Calculated properties

Compound & Symmetry & Case & Theory & Remark & Result & experimental value \\
\hline
TaMo2 & I4/mmm & - & r2SCAN & without LO-TO splitting & ω$_{max}$(Γ) 280 cm^-1 & - \\
2H-carborundum & P6$_3$mc & +1.2% [0001] uniaxial strain & GFN1-xTB (tight binding) & - & energy difference ΔE with respect to the unstrained lattice 2.195 meV per atom; applied uniaxial stress (σ > 0 for tension) 5.218 GPa & - \\
NiAs-type ScTe & P63/mmc & +2.4% uniaxial strain along [0001] & r2SCAN & - & average DOS within approximately ±0.2 eV of the Fermi level 0.722 states/eV per atom; ⟨v$_F$⟩ 3.608 10⁵ m/s; directionally averaged bare plasma frequency 3.168 eV; unscreened plasma energy in the basal plane 2.784 eV; c-axis Drude plasma frequency 3.823 eV; product of resistivity and electron mean free path, averaged over directions 18.90 10⁻¹⁶ Ω m² & - \\
Ti$_2$CuAg & P4/mmm & - & EAM (force field) & - & elastic stiffness c44 58.77 GPa; Hill-averaged Poisson ratio 0.364; longitudinal acoustic velocity (polycrystalline average) 4.772 km/s; v$_t$ (polycrystal) 2.205 km/s; Debye temperature (elastic) 291.6 K & - \\
buetschliite (K$_2$CaC$_2$O$_6$) & - & - & MACE-MPA-0 (machine-learned potential) & - & atomic volume 14.6 Å3/atom & volume = 13.76 Å³/atom (diffraction) \\
zinc-blende BeSe & F-43m & +1.2% uniaxial strain along [110] & GW (G₀W₀@PBE) & - & calculated band-gap energy 3.65 eV & unstrained BeSe (F-43m): band gap = 4.0 eV \\
BPSe4 & I-4 & - & PET-OMAD-S (machine-learned potential) & - & lowest zone-center optical phonon frequency (negative if imaginary) 69.04 cm^-1; average κ$_L$ at 300 K 4.695 W/mK; κ$_{lat}$ ⊥ c at 300 K 4.438 W/mK; lattice thermal conductivity parallel to c (300 K) 5.207 W/mK; direction-averaged lattice contribution to the thermal conductivity at 300 K with every element isotopically pure 4.838 W/mK & - \\
CdZn & Fd$\bar{3}$m & - & r2SCAN & - & crystallographic density D$_x$ 7.950 g/cm³; average nearest-neighbor distance 2.889 Å; a 6.673 Å; average distance from the Cd site to its 8 nearest neighbors 2.889 Å & - \\
cubic gallium(III) antimonide & - & (001)-plane biaxial strain: -2% & r2SCAN & - & calculated band-gap energy 0.47 eV & unstrained GaSb (F-43m): band gap = 0.67 eV (direct) \\
Al$_3$PSb$_2$ & I$\bar{4}$m2 & - & PBE & - & calculated band-gap energy 0.81 eV & - \\
perovskite potassium trifluoromagnesate & Pm$\bar{3}$m & - & r2SCAN & - & atomic volume 12.5 Å3/atom & volume = 12.67 Å³/atom (diffraction) \\
breithauptite (nickel monoantimonide) & - & at 10 gigapascals & LDA & - & atomic volume 15.6 Å3/atom & NiSb (P63/mmc) at ambient pressure: volume = 17.28 Å³/atom (diffraction) \\